Simulation summary

GaCuSe₂ [R3̄m] was studied in SCAN (remark: doubtful: it includes the strain energy of another functional's geometry), where its E_form equals -0.2 eV/atom. Experimentally, GaCuSe2 (I-42d) has a formation enthalpy of -316.6 kJ/mol.

Within DFT-r2SCAN, TlNaSe₂S [Cm] (remark: doubtful) is found to have a ⟨ε_∞⟩ of 7.441 and a n_avg (long-wavelength limit, mean over directions) of 2.728.

Within GLLB-SC, Al₂BaO₄ [Ama2] ((001) biaxial strain, ε = +1%) is found to have a calculated VBM–CBM gap of 7.7 eV. In the lab, Al2BaO4 (P63) shows an optical gap of 6.5 eV (roughly, at 10 K, by ultraviolet excitation spectroscopy, on a powder).

TaNb5Te6 [P-62m] was studied in MACE-MPA-0 (machine-learned potential) (remark: doubtful: it relaxed to a cell whose proportions differ from the given one's by over 8%), where its isotropic shear modulus μ (Hill approximation) equals 58.53 GPa, its VRH Young's modulus equals 154.2 GPa, its highest Γ-point phonon frequency of the simulation cell equals 181.1 1/cm, its polycrystalline Poisson's ratio ν (Hill average) equals 0.317, its polycrystalline longitudinal elastic wave velocity v_l equals 4.833 km/s and its polycrystalline transverse sound velocity equals 2.499 km/s.

Al₂PtIr [Cmme] was studied in r2SCAN+SOC, where its mean atomic volume equals 14 Å³/atom.

Ni₃Ca₂As [R3̄m] was studied in PBEsol+DMFT, where its largest local d moment surviving at long times in the paramagnet equals 0.061 μ_B, its maximum equal-time d-shell moment equals 0.937 μ_B and its quasiparticle mass enhancement equals 1.255.

HgCdC₄N₄Se₃S [P1] was studied in MACE-MPA-0 (machine-learned potential), where its E_form equals 0.2 eV/atom.

Within DFT-HSE06, Sn₂TiBa₃O₉ [P3̄m1] is found to have a mean atomic volume of 14 Å³/atom.

MgNaAsO₄ [I4̄] (at 10 gigapascals) was studied in DFT-PBEsol, where its static dielectric constant ε_0 equals 5.

Within optB88-vdW, CaO [P63/mmc] is found to have a calculated lowest direct band-gap energy E_dir of 3.489 eV. In experiments on CaO (NaCl type, Fm-3m), the smallest direct gap is 6.88 eV (single crystal, 2 K, direct gap at X point).

Within HISS+SOC, SnPbS2 [P-3m1] is found to have a calculated VBM–CBM gap of 0.0 eV. Experiment gives SnPbS2 (Pnma) an optical gap of 1.05 eV.

Within PBEsol+SOC, SnPt₈ [I4/mmm] is found to have an electronic DOS in a window of about ±0.2 eV centered on the Fermi energy of 0.980 states/eV per atom.

Within DD-PBE0, Y₂S₃ [C2/c] is found to have a calculated VBM–CBM gap of 3.0 eV. As measured, Y2S3 (monoclinic, P21/m) has a band gap of 2.58 eV.

GaIn₃BNP₄ [Cm] was studied in DFT-HSE06, where its calculated VBM–CBM gap equals 0.7 eV.

ZrNbCSn [P-3m1] was studied in DFT (LDA), where its electronic DOS in a window of about ±0.2 eV centered on the Fermi energy equals 0.385 states/eV per atom.

ZnRu₂V [P4/mmm] was studied in r2SCAN+SOC, where its mean atomic volume equals 13 Å³/atom.